DFT results

When orthorhombic perovskite OsNaO<sub>3</sub> is calculated with optB88-vdW, the volume is 11.0 Å^3/atom. When Co4Nb2O9 (space group P-3c1) is calculated with PBE0, the volume is 10.9 Å^3/atom. Experiment gives it a volume of 10.96 Å³/atom (diffraction). When monoclinic Hg<sub>3</sub>Tl<sub>2</sub>Te<sub>4</sub> (space group C2/c) is calculated with BLYP (remark: it relaxed far from the starting structure), the volume is 55.6 Å^3/atom. In experiments on it, the volume is 31.42 Å³/atom (293 K, diffraction). We ran PBE on tetragonal YB<sub>4</sub> (space group P4/mbm) and found that its volume is 10.1 Å^3/atom. As measured, it has a volume of 10.16 Å³/atom (diffraction).